- Sb2Te in P4/nmm: PBE+D3(BJ) formation energy 0.1 eV per atom
- Li2PbSn in P4/mmm, +3% uniaxial strain along [110]: vdW-DF-cx (remark: without LO-TO splitting) highest zone-center phonon frequency 317 cm⁻¹
- GaAl₆Sb₇ in I4̄m2, -0.5% equibiaxial strain in (001): PET-OMat-S (machine-learned potential) volume 30 Å³ per atom
- Hf₂SSe₃ in P3m1, +1% equibiaxial strain in (0001): r2SCAN+rVV10 volume 25 Å³ per atom
- Hf₃CN₂ in P3̄m1, +1.6% equibiaxial strain in (0001): TPSS computed band gap 0.0 eV
- sodium magnesium fluoride in Pnma: PBEsol elastic Debye temperature 552.0 K
- GeSi5N8 in Pm, +1% biaxial strain in the (001) plane: PBEsol energy relative to the unstrained cell 2.935 meV/atom, mean in-plane stress, positive in tension 4.341 GPa
- InGaN2 in P3m1: PBE volume 14 Å³ per atom
- Zn₅Ga in P6̄m2, -1.5% uniaxial deformation along [11̄00]: WC computed band gap 0.0 eV
- NbAl₂ in I4/mmm, at p = 9 GPa: PBE (remark: without LO-TO splitting) highest zone-center phonon frequency 358 cm⁻¹
- WMoS₄, two-dimensional structure, -0.75% equibiaxial in-plane strain: RPBE electron affinity 3.8 eV
- ScInGa2O6 in P3m1, +1% biaxial strain in the (0001) plane, other dimensions held: PBEsol mean electron effective mass 0.23 electron masses
- Ta2Mo in P-3m1: PBEsol lowest optical phonon at the zone centre (negative if imaginary) 123.3 cm⁻¹
- Sn₂Ge₂SeTe₃ in Pm, +1% equibiaxial strain in (001): PBE0@PBE computed smallest direct gap 1.541 eV
- CoAgNi2Ge4 in Pm: PBE computed band gap 0.0 eV
- cubic PbZrO3 in Pm-3m: PBE Poisson's ratio (Hill average) 0.286, longitudinal speed of sound in a polycrystal 5.764 km/s, transverse speed of sound in a polycrystal 3.154 km/s, elastic Debye temperature 427.9 K
- Pd3AgSn in R3m: PET-OMat-S (machine-learned potential) lowest optical phonon at the zone centre (negative if imaginary) 33.84 cm⁻¹
- Pt₂Bi in P4/nmm, -0.5% equibiaxial strain in (100): PET-OMAD-S (machine-learned potential) volume 19 Å³ per atom
- Au₂ClBr in Amm2: MS2 density of states within about 0.2 eV of the Fermi level 0.172 states/eV per atom, mean Fermi velocity 3.661 10⁵ m/s
- vanadium diselenide, two-dimensional structure: LDA density of states within about 0.2 eV of the Fermi level 0.846 states/eV per atom, largest spin moment on one atom 0.000 μB
- InCu3O2 in P2, +3.6% biaxial strain in the (001) plane, other dimensions held: PBE mean distance to the nearest neighbour 1.966 Å, shortest distance from O to its first shell of neighbours 1.857 Å, longest distance from O to its first shell of neighbours 1.920 Å
- wurtzite lithium fluoride in P6₃mc: PET-OMAD-S (machine-learned potential) volume 10 Å³ per atom [measured: LiF (Fm-3m): volume 8.17 Å³/atom (diffraction)]
- BaMgSe2O7 in Ama2: PBE (remark: doubtful) hole mass (harmonic mean over directions) 1.962 m_e
- Pb₂Zn₂Se₂TeS in P3m1: optB88-vdW computed band gap 0.7 eV